Computed values

According to hybrid DFT (HSE06), Zn2CdO3 (space group P3m1, no. 156) (+2.25% biaxial strain parallel to (10-10), zero out-of-plane strain) has a theoretical band-gap energy of 1.2 eV.
According to hybrid DFT (HSE06), PtHf3 (space group Pm-3n, no. 223) has a theoretical band-gap energy of 0.0 eV.
At the hybrid DFT (HSE06) level, Cu2CdSnS3Se (space group Cm) (Cm order with 67% unlike pairs) shows a theoretical band-gap energy of 1.0 eV.
At the DD-r2SCANH level, Pb2ZnF6 (space group I4/mmm) shows a theoretical band-gap energy of 6.9 eV.
At the hybrid DFT (HSE06) level, BeAu2SiTeSe3 (space group P1) shows a theoretical band-gap energy of 1.8 eV.
According to optB88-vdW, VWHfTe6 (space group P3m1, no. 156) has a theoretical band-gap energy of 0.0 eV.
At the DFT-LDA level, TlCoRhTi (space group I-4m2, no. 119) shows a theoretical band-gap energy of 0.0 eV.
At the PBEsol+DMFT level, Sn4Rh (space group P3_121, no. 152) ((11-20) in-plane biaxial strain of -1%) shows a theoretical band-gap energy of 0.0 eV.
According to hybrid DFT (HSE06), Pd3MnTi4 (space group P4/mmm, no. 123) has a theoretical band-gap energy of 0.0 eV.
At the DFT (PBEsol) level, potassium astatide (space group Fm-3m, no. 225) shows a theoretical band-gap energy of 2.9 eV.
At the DFT (PBEsol) level, Zr3Se (space group Cmcm) (+4.5% uniaxial strain along [010], other dimensions held) shows a theoretical band-gap energy of 0.0 eV.
According to optB88-vdW, Re3S2Se2Te2 (space group P3m1, no. 156) has a theoretical band-gap energy of 0.0 eV.
According to DFT (PBEsol), Al3GaN4 (space group P3m1) has a theoretical band-gap energy of 3.3 eV. When Al3GaN4 (alloy, P63mc) is measured, the band gap is 5.2 eV (film, doped, 295 K, photoluminescence).
At the optPBE-vdW level, ScNb2Mg2 (space group I4/mmm, no. 139) shows a theoretical band-gap energy of 0.0 eV.
According to r2SCAN50, FeLuSr2O6 (space group Fm-3m, no. 225) has a theoretical band-gap energy of 3.5 eV.
According to DFT (PBEsol), V3GeN (space group Cmcm, no. 63) has a theoretical band-gap energy of 0.0 eV.
According to N12, GaInSrO4 (space group Imma, no. 74) (using the BaInGaO4 cell parameters) has a theoretical band-gap energy of 1.8 eV.
At the DFT (r2SCAN) level, PdCoMnV (space group Pmmm, no. 47) (remark: doubtful) shows a theoretical band-gap energy of 0.0 eV.
At the hybrid DFT (HSE06) level, NbTaMo2As6 (space group Cm, no. 8) (at 12 GPa) shows a theoretical band-gap energy of 0.0 eV.
At the hybrid DFT (HSE06) level, Sn4GeSiC2 (space group Pm) (at 8 GPa) shows a theoretical band-gap energy of 0.0 eV.
According to hybrid DFT (HSE06), Fe5CoRh2 (space group P4/mmm) has a theoretical band-gap energy of 0.0 eV.
According to DFT-LDA, Ca2LaInSi (space group I4mm) (-1.5% biaxial strain in the (001) plane) has a theoretical band-gap energy of 0.0 eV.
At the r2SCAN+D3(BJ) level, Pt2TaS2Se4 (space group P3m1, no. 156) (under uniaxial strain of +2% in the [11-20] direction, other dimensions fixed) shows a theoretical band-gap energy of 0.0 eV.
At the hybrid DFT (HSE06) level, Mg6S5Se (space group R3m) shows a theoretical band-gap energy of 3.9 eV.
At the DFT (PBEsol) level, In5AgCu3 (space group I-4m2, no. 119) (+3% [001]/[100] shear strain) shows a theoretical band-gap energy of 0.0 eV.
According to HISS, AlNi8 (space group I4/mmm, no. 139) has a theoretical band-gap energy of 0.0 eV.
According to hybrid DFT (HSE06), sodium nickelate (space group P2/c, no. 13) has a theoretical band-gap energy of 2.5 eV.
At the HSE03 level, PdPtSi4 (space group R-3m, no. 166) shows a theoretical band-gap energy of 0.0 eV.
At the HSE06+D3(BJ) level, indium monoselenide (space group P6_3mc, no. 186) shows a theoretical band-gap energy of 1.2 eV. In the lab, InSe (phase not stated) shows a band gap of 1.3 eV (300 K).
According to hybrid DFT (HSE06), MgK2SnS4 (space group P-42m) has a theoretical band-gap energy of 2.5 eV.
At the hybrid DFT (HSE06) level, NaAlGeSe4 (space group I-4) shows a theoretical band-gap energy of 3.1 eV.
According to evGW@r2SCAN, chalcopyrite cadmium germanium arsenide (at 1 GPa) has a theoretical band-gap energy of 0.6 eV. In the lab, CdGeAs2 (I-42d) at ambient pressure shows a band gap of 0.53 eV.